Computed values

Calculations on SrAuAs (Cmcm, orthorhombic) with r²SCAN yield a lattice constant a of 4.491 Å, a lattice constant b of 7.766 Å, a lattice constant c of 8.524 Å, a density of 8.032 g/cm³, a mean distance to the nearest neighbour of 2.844 Å and a mean distance from Sr to its 12 nearest neighbours of 3.355 Å. Calculations on CuPt-type InAlP$_{2}$ (ε$_{biax}$ = -3% in the (0001) plane) with r²SCAN yield a lattice constant a of 3.897 Å, a lattice constant c of 20.06 Å, a density of 3.848 g/cm³, a mean distance to the nearest neighbour of 2.386 Å, a shortest distance from P to its first shell of neighbours of 2.347 Å and a longest distance from P to its first shell of neighbours of 2.545 Å. Calculations on Li2Cd2PSb (R3m) with GGA-PBEsol yield a lattice constant a of 4.480 Å, a lattice constant c of 21.95 Å, a density of 5.111 g/cm³ and a mean distance to the nearest neighbour of 2.663 Å. With HSE, we obtain for MgTa2O6 (P42/mnm) (+0.8% uniaxial strain along [110]) a lattice constant a of 4.743 Å, a lattice constant c of 9.163 Å, a density of 7.770 g/cm³, a mean distance to the nearest neighbour of 1.987 Å, a shortest distance from Mg to its first shell of neighbours of 2.083 Å and a longest distance from Mg to its first shell of neighbours of 2.120 Å. When unstrained MgTa2O6 (P42/mnm) is measured, a = 4.719, c = 9.213 Å (polycrystal, X-ray diffraction). With r²SCAN, we obtain for Na$_{2}$PbHgCl$_{6}$ (R3, rhombohedral) (uniaxially strained by +0.75% along [1-100]) a lattice constant a of 7.057 Å, a lattice constant c of 18.88 Å, a density of 4.098 g/cm³, a mean distance to the nearest neighbour of 2.715 Å, a shortest distance from Pb to its first shell of neighbours of 2.831 Å and a longest distance from Pb to its first shell of neighbours of 2.972 Å. With r²SCAN, we obtain for BiInO3 (Pna21) (+2.4% biaxial strain in the (001) plane) a lattice constant a of 6.108 Å, a lattice constant b of 5.760 Å, a lattice constant c of 8.189 Å, a density of 8.573 g/cm³, a mean distance to the nearest neighbour of 2.172 Å and a shortest distance from In to its first shell of neighbours of 2.130 Å. Experimentally, BiInO3 (Pna21) has a = 5.955, b = 5.602, c = 8.386 Å (diffraction, on the paper's own axes). With HSE06+D3, we obtain for H$_{3}$SBr (R3m, rhombohedral) (uniaxially strained by -3% along [1-100]) a lattice constant a of 5.371 Å, a lattice constant c of 9.403 Å, a density of 2.400 g/cm³, a mean distance to the nearest neighbour of 1.550 Å, a shortest distance from H to its first shell of neighbours of 1.382 Å and a longest distance from H to its first shell of neighbours of 1.386 Å. With r²SCAN, we obtain for Ga3AlN3P (P3m1) a lattice constant a of 3.329 Å, a lattice constant c of 11.04 Å, a density of 4.847 g/cm³ and a mean distance to the nearest neighbour of 1.975 Å. Calculations on SrPbHf$_{2}$O$_{6}$ (Imm2, orthorhombic) (uniaxially strained by -1% along [001]) with r²SCAN yield a lattice constant a of 5.828 Å, a lattice constant b of 8.164 Å, a lattice constant c of 5.781 Å, a density of 9.029 g/cm³, a mean distance to the nearest neighbour of 2.171 Å and a shortest distance from Pb to its first shell of neighbours of 2.606 Å. Calculations on Sr2CdI6 (C2/m) with r2SCAN+rVV10 (remark: doubtful) yield a lattice constant a of 16.14 Å. Calculations on Nb$_{2}$AuC (P6$_{3}$/mmc, hexagonal) with r²SCAN yield a lattice constant a of 3.162 Å, a lattice constant c of 13.84 Å, a density of 10.95 g/cm³ and a mean distance to the nearest neighbour of 2.362 Å. Experimentally, it has a = 3.175, c = 14.062 Å (powder, X-ray diffraction). Calculations on Ba$_{2}$PtSe (R-3m, rhombohedral) with r²SCAN yield a lattice constant a of 4.606 Å, a lattice constant c of 22.68 Å, a density of 6.561 g/cm³ and a mean distance to the nearest neighbour of 3.247 Å. Calculations on Sr$_{6}$Bi$_{3}$IBr$_{2}$ (C2/m, monoclinic) (ε$_{biax}$ = +4.5% in the (001) plane) with HSE yield a lattice constant a of 8.844 Å, a lattice constant b of 15.31 Å, a lattice constant c of 7.847 Å, a density of 4.855 g/cm³, a mean distance to the nearest neighbour of 3.391 Å and a shortest distance from Sr to its first shell of neighbours of 3.322 Å. Calculations on AlIn$_{3}$P$_{3}$Sb (Pm, monoclinic) (uniaxially strained by -2.4% along [100]) with r²SCAN yield a lattice constant a of 5.802 Å, a lattice constant b of 4.232 Å, a lattice constant c of 8.530 Å, a density of 4.647 g/cm³, a mean distance to the nearest neighbour of 2.503 Å and a shortest distance from In to its first shell of neighbours of 2.549 Å. Calculations on ScInGa$_{2}$N$_{4}$ (P2/m, monoclinic) (uniaxially strained by +1% along [001]) with r²SCAN yield a lattice constant a of 5.393 Å, a lattice constant b of 3.123 Å, a lattice constant c of 5.450 Å, a density of 6.832 g/cm³, a mean distance to the nearest neighbour of 2.173 Å and a shortest distance from N to its first shell of neighbours of 2.130 Å. With r²SCAN, we obtain for ZrPtGe (F-43m, cubic) (pressurized to 3 GPa) a lattice constant a of 6.133 Å, a density of 10.34 g/cm³, a mean distance to the nearest neighbour of 2.656 Å, a shortest distance from Zr to its first shell of neighbours of 2.656 Å, a longest distance from Zr to its first shell of neighbours of 2.656 Å and a change in volume of -1.806 %. Calculations on MoAg (P2$_{1}$/m, monoclinic) with r²SCAN yield a lattice constant a of 2.738 Å, a lattice constant b of 4.079 Å, a lattice constant c of 5.919 Å, a density of 10.28 g/cm³, a mean distance to the nearest neighbour of 2.644 Å and a β of the conventional cell of 94.84 °. Calculations on In$_{2}$AlGaSe$_{6}$ (P1, triclinic) with r²SCAN yield a lattice constant a of 6.814 Å, a lattice constant b of 6.898 Å, a lattice constant c of 7.026 Å, a density of 4.790 g/cm³, a mean distance to the nearest neighbour of 2.414 Å and a shortest distance from Al to its first shell of neighbours of 2.321 Å. Calculations on Zr$_{3}$TiS$_{8}$ (R-3m, rhombohedral) (pressurized to 4 GPa) with r2SCAN+D3(BJ) yield a lattice constant a of 7.119 Å, a lattice constant c of 16.84 Å, a density of 3.896 g/cm³, a mean distance to the nearest neighbour of 2.470 Å, a shortest distance from Zr to its first shell of neighbours of 2.522 Å and a longest distance from Zr to its first shell of neighbours of 2.535 Å. With r²SCAN, we obtain for Cs$_{3}$K$_{2}$AuSb$_{2}$ (R-3m, rhombohedral) (ε$_{biax}$ = +1.2% in the (0001) plane) a lattice constant a of 6.325 Å, a lattice constant c of 29.27 Å, a density of 4.507 g/cm³, a mean distance to the nearest neighbour of 3.326 Å, a shortest distance from K to its first shell of neighbours of 3.598 Å and a longest distance from K to its first shell of neighbours of 3.908 Å. Calculations on InGa$_{3}$Te$_{3}$Se (P3m1, trigonal) (ε$_{biax}$ = +0.75% in the (0001) plane) with r2SCAN+D3(BJ) yield a lattice constant a of 4.089 Å, a lattice constant c of 16.91 Å, a density of 5.329 g/cm³, a mean distance to the nearest neighbour of 2.593 Å, a shortest distance from Se to its first shell of neighbours of 2.660 Å and a longest distance from Se to its first shell of neighbours of 2.660 Å. With GGA-PBEsol, we obtain for LaRhNiP$_{2}$ (I-4m2, tetragonal) a lattice constant a of 4.024 Å, a lattice constant c of 9.697 Å, a density of 7.668 g/cm³ and a mean distance to the nearest neighbour of 2.501 Å. With r²SCAN, we obtain for Cu2In (Cmcm) (at 4 GPa) a lattice constant a of 8.665 Å, a lattice constant b of 4.632 Å, a lattice constant c of 4.305 Å, a density of 9.301 g/cm³, a mean distance to the nearest neighbour of 2.564 Å and a shortest distance from In to its first shell of neighbours of 2.664 Å. With r²SCAN, we obtain for Mg$_{2}$STe (P3m1, trigonal) (ε$_{biax}$ = +1.5% in the (0001) plane) a lattice constant a of 4.350 Å, a lattice constant c of 6.885 Å, a density of 3.065 g/cm³, a mean distance to the nearest neighbour of 2.546 Å, a shortest distance from Mg to its first shell of neighbours of 2.441 Å and a longest distance from Mg to its first shell of neighbours of 2.810 Å.